ordered Mg0.4Cd0.6Se0.2Te0.8 [No. 8] by GW (G₀W₀@r2SCAN) -> calculated band-gap energy 2.34 eV
CoIn2NiSn2 [No. 160], +0.8% biaxial strain in the (11-20) plane by DFT (LDA) -> calculated band-gap energy 0.00 eV
ordered In0.5Al0.5Se0.25S0.75 [No. 12] by DFT (LDA) -> calculated band-gap energy 0.00 eV
Ge2SeTe [P21/m], +1.12% shear strain between [100] and [010] by DFT (LDA) -> calculated band-gap energy 0.21 eV
LuS6ScY2 [No. 12] by DFT-HSE06 -> calculated band-gap energy 1.40 eV
In3AlGa2N3Sb3 [P31m] by TASK -> calculated band-gap energy 0.00 eV
monoclinic AlNbO4 [C2/m] by evGW0@PBEsol -> calculated band-gap energy 6.21 eV
Fe2Au6Li [C2/m], on the lattice of Fe2Au6Cu by r2SCAN+SOC -> calculated band-gap energy 0.00 eV
zirconium trisulfide (ZrS3) [No. 11], +4.5% shear strain between [001] and [010] by DD-RSH-CAM -> calculated band-gap energy 2.15 eV [experiment: unstrained ZrS3 (P21/m): band gap 2.0 eV (roughly, at an unstated temperature)]
Fe6Co2MnNi [P4mm] by DFT-HSE06 (remark: doubtful: the cell isn't fully relaxed) -> calculated band-gap energy 0.00 eV
ZnTiN2 [Pna21] by DFT-PBEsol -> calculated band-gap energy 2.33 eV
GaIr3La2Si4 [No. 115], at 1.5 GPa by LAK -> calculated band-gap energy 0.00 eV